Simulation summary

We ran r²SCAN, harmonic on Ca3ZnGe3 (space group Imm2, #44) and found that its lowest zone-centre optical mode frequency calculated with r2SCAN (negative if imaginary) is 63 cm^-1, its r2SCAN wavenumber of the highest optical mode at Γ excluding the non-analytical term is 262 cm^-1, its lowest wavenumber of the cell-doubling phonons calculated with r2SCAN (negative if imaginary) is 38 cm^-1, its largest-magnitude imaginary frequency in the r2SCAN phonon spectrum (shown as negative, 0 if none) is 0 cm^-1, its upper limit of the r2SCAN phonon spectrum is 264 cm^-1 and its avg. phonon freq. (DFT, r2SCAN) is 149 cm^-1.
When ordered Hf0.8Zr0.2N (space group R3m, #160) is calculated with r²SCAN, harmonic, the lowest zone-centre optical mode frequency calculated with r2SCAN (negative if imaginary) is 74 cm^-1, the r2SCAN wavenumber of the highest optical mode at Γ excluding the non-analytical term is 579 cm^-1, the lowest wavenumber of the cell-doubling phonons calculated with r2SCAN (negative if imaginary) is 43 cm^-1, the largest-magnitude imaginary frequency in the r2SCAN phonon spectrum (shown as negative, 0 if none) is 0 cm^-1, the upper limit of the r2SCAN phonon spectrum is 579 cm^-1 and the avg. phonon freq. (DFT, r2SCAN) is 330 cm^-1.
We ran r²SCAN, harmonic on Sr2Pd2Cd (space group Immm) and found that its lowest zone-centre optical mode frequency calculated with r2SCAN (negative if imaginary) is 77 cm^-1, its r2SCAN wavenumber of the highest optical mode at Γ excluding the non-analytical term is 149 cm^-1, its lowest wavenumber of the cell-doubling phonons calculated with r2SCAN (negative if imaginary) is 45 cm^-1, its largest-magnitude imaginary frequency in the r2SCAN phonon spectrum (shown as negative, 0 if none) is 0 cm^-1, its upper limit of the r2SCAN phonon spectrum is 157 cm^-1 and its avg. phonon freq. (DFT, r2SCAN) is 96 cm^-1.
We ran r²SCAN, harmonic on LiCaMgSiN3 (space group C2/m, #12) and found that its lowest zone-centre optical mode frequency calculated with r2SCAN (negative if imaginary) is 96 cm^-1, its r2SCAN wavenumber of the highest optical mode at Γ excluding the non-analytical term is 937 cm^-1, its lowest wavenumber of the cell-doubling phonons calculated with r2SCAN (negative if imaginary) is -5 cm^-1 and its upper limit of the r2SCAN phonon spectrum is 990 cm^-1.
When monoclinic GaAlO3 (space group C2/m, #12) is calculated with r²SCAN, harmonic, the lowest zone-centre optical mode frequency calculated with r2SCAN (negative if imaginary) is 131 cm^-1, the r2SCAN wavenumber of the highest optical mode at Γ excluding the non-analytical term is 806 cm^-1, the lowest wavenumber of the cell-doubling phonons calculated with r2SCAN (negative if imaginary) is 94 cm^-1, the largest-magnitude imaginary frequency in the r2SCAN phonon spectrum (shown as negative, 0 if none) is 0 cm^-1, the upper limit of the r2SCAN phonon spectrum is 921 cm^-1 and the avg. phonon freq. (DFT, r2SCAN) is 446 cm^-1.
We ran r²SCAN, harmonic on Sr2Au2Sn (space group P4/mbm) and found that its lowest zone-centre optical mode frequency calculated with r2SCAN (negative if imaginary) is -12 cm^-1, its r2SCAN wavenumber of the highest optical mode at Γ excluding the non-analytical term is 152 cm^-1, its lowest wavenumber of the cell-doubling phonons calculated with r2SCAN (negative if imaginary) is -23 cm^-1, its largest-magnitude imaginary frequency in the r2SCAN phonon spectrum (shown as negative, 0 if none) is -23 cm^-1 and its upper limit of the r2SCAN phonon spectrum is 152 cm^-1.
When TlSbO4 (space group P21/c, #14) (element: Tl) is calculated with r²SCAN, harmonic, the lowest zone-centre optical mode frequency calculated with r2SCAN (negative if imaginary) is 60 cm^-1, the r2SCAN wavenumber of the highest optical mode at Γ excluding the non-analytical term is 758 cm^-1, the lowest wavenumber of the cell-doubling phonons calculated with r2SCAN (negative if imaginary) is 37 cm^-1, the largest-magnitude imaginary frequency in the r2SCAN phonon spectrum (shown as negative, 0 if none) is 0 cm^-1, the upper limit of the r2SCAN phonon spectrum is 758 cm^-1 and the avg. phonon freq. (DFT, r2SCAN) is 346 cm^-1.
When Rb3Mn2Br7 (space group I4/mmm) is calculated with harmonic phonons (r²SCAN, with PBEsol+U's Born charges), the lowest zone-centre optical mode frequency calculated with r2SCAN (negative if imaginary) is 28 cm^-1, the r2SCAN wavenumber of the highest optical mode at Γ excluding the non-analytical term is 186 cm^-1, the lowest wavenumber of the cell-doubling phonons calculated with r2SCAN (negative if imaginary) is 4 cm^-1, the largest-magnitude imaginary frequency in the r2SCAN phonon spectrum (shown as negative, 0 if none) is 0 cm^-1, the upper limit of the r2SCAN phonon spectrum is 195 cm^-1 and the avg. phonon freq. (DFT, r2SCAN) is 85 cm^-1.
When LiTa3B8 (space group P6/mmm, #191) (element: Li) is calculated with r²SCAN, harmonic, the lowest zone-centre optical mode frequency calculated with r2SCAN (negative if imaginary) is 78 cm^-1, the r2SCAN wavenumber of the highest optical mode at Γ excluding the non-analytical term is 866 cm^-1, the lowest wavenumber of the cell-doubling phonons calculated with r2SCAN (negative if imaginary) is 24 cm^-1, the largest-magnitude imaginary frequency in the r2SCAN phonon spectrum (shown as negative, 0 if none) is 0 cm^-1, the upper limit of the r2SCAN phonon spectrum is 873 cm^-1 and the avg. phonon freq. (DFT, r2SCAN) is 485 cm^-1.
We ran r²SCAN, harmonic on Nb3Al2C (space group P4132) and found that its lowest zone-centre optical mode frequency calculated with r2SCAN (negative if imaginary) is 143 cm^-1, its r2SCAN wavenumber of the highest optical mode at Γ excluding the non-analytical term is 665 cm^-1, its lowest wavenumber of the cell-doubling phonons calculated with r2SCAN (negative if imaginary) is 99 cm^-1, its largest-magnitude imaginary frequency in the r2SCAN phonon spectrum (shown as negative, 0 if none) is 0 cm^-1, its upper limit of the r2SCAN phonon spectrum is 670 cm^-1 and its avg. phonon freq. (DFT, r2SCAN) is 289 cm^-1.
When Th2Ga4Al3 (space group Cmce) (element: Al) is calculated with r²SCAN, harmonic, the lowest zone-centre optical mode frequency calculated with r2SCAN (negative if imaginary) is 52 cm^-1, the r2SCAN wavenumber of the highest optical mode at Γ excluding the non-analytical term is 350 cm^-1, the lowest wavenumber of the cell-doubling phonons calculated with r2SCAN (negative if imaginary) is 49 cm^-1, the largest-magnitude imaginary frequency in the r2SCAN phonon spectrum (shown as negative, 0 if none) is 0 cm^-1, the upper limit of the r2SCAN phonon spectrum is 351 cm^-1 and the avg. phonon freq. (DFT, r2SCAN) is 160 cm^-1.
We ran r²SCAN, harmonic on LaAuTl2 (space group I4/mmm) and found that its lowest zone-centre optical mode frequency calculated with r2SCAN (negative if imaginary) is 34 cm^-1, its r2SCAN wavenumber of the highest optical mode at Γ excluding the non-analytical term is 114 cm^-1, its lowest wavenumber of the cell-doubling phonons calculated with r2SCAN (negative if imaginary) is 11 cm^-1, its largest-magnitude imaginary frequency in the r2SCAN phonon spectrum (shown as negative, 0 if none) is 0 cm^-1, its upper limit of the r2SCAN phonon spectrum is 118 cm^-1 and its avg. phonon freq. (DFT, r2SCAN) is 65 cm^-1.
We ran harmonic phonons (r²SCAN, with PBEsol's Born charges) on hexagonal gadolinium indate and found that its lowest zone-centre optical mode frequency calculated with r2SCAN (negative if imaginary) is 64 cm^-1, its r2SCAN wavenumber of the highest optical mode at Γ excluding the non-analytical term is 634 cm^-1, its lowest wavenumber of the cell-doubling phonons calculated with r2SCAN (negative if imaginary) is 39 cm^-1, its largest-magnitude imaginary frequency in the r2SCAN phonon spectrum (shown as negative, 0 if none) is 0 cm^-1, its upper limit of the r2SCAN phonon spectrum is 637 cm^-1 and its avg. phonon freq. (DFT, r2SCAN) is 306 cm^-1. As measured, it has a highest zone-centre phonon of 607 cm⁻¹ (powder, Raman scattering).
When BeGaON (space group Pca21, #29) is calculated with r²SCAN, harmonic, the lowest zone-centre optical mode frequency calculated with r2SCAN (negative if imaginary) is 172 cm^-1, the r2SCAN wavenumber of the highest optical mode at Γ excluding the non-analytical term is 870 cm^-1, the lowest wavenumber of the cell-doubling phonons calculated with r2SCAN (negative if imaginary) is 100 cm^-1, the largest-magnitude imaginary frequency in the r2SCAN phonon spectrum (shown as negative, 0 if none) is 0 cm^-1, the upper limit of the r2SCAN phonon spectrum is 976 cm^-1 and the avg. phonon freq. (DFT, r2SCAN) is 496 cm^-1.
When Mn2Ir (space group Cmmm, #65) is calculated with r²SCAN, harmonic, the lowest zone-centre optical mode frequency calculated with r2SCAN (negative if imaginary) is 119 cm^-1, the r2SCAN wavenumber of the highest optical mode at Γ excluding the non-analytical term is 267 cm^-1, the lowest wavenumber of the cell-doubling phonons calculated with r2SCAN (negative if imaginary) is 70 cm^-1, the largest-magnitude imaginary frequency in the r2SCAN phonon spectrum (shown as negative, 0 if none) is 0 cm^-1, the upper limit of the r2SCAN phonon spectrum is 291 cm^-1 and the avg. phonon freq. (DFT, r2SCAN) is 182 cm^-1.
When Zr3RhN (space group Cmcm) is calculated with r²SCAN, harmonic, the lowest zone-centre optical mode frequency calculated with r2SCAN (negative if imaginary) is 96 cm^-1, the r2SCAN wavenumber of the highest optical mode at Γ excluding the non-analytical term is 468 cm^-1, the lowest wavenumber of the cell-doubling phonons calculated with r2SCAN (negative if imaginary) is 36 cm^-1, the largest-magnitude imaginary frequency in the r2SCAN phonon spectrum (shown as negative, 0 if none) is 0 cm^-1, the upper limit of the r2SCAN phonon spectrum is 469 cm^-1 and the avg. phonon freq. (DFT, r2SCAN) is 217 cm^-1.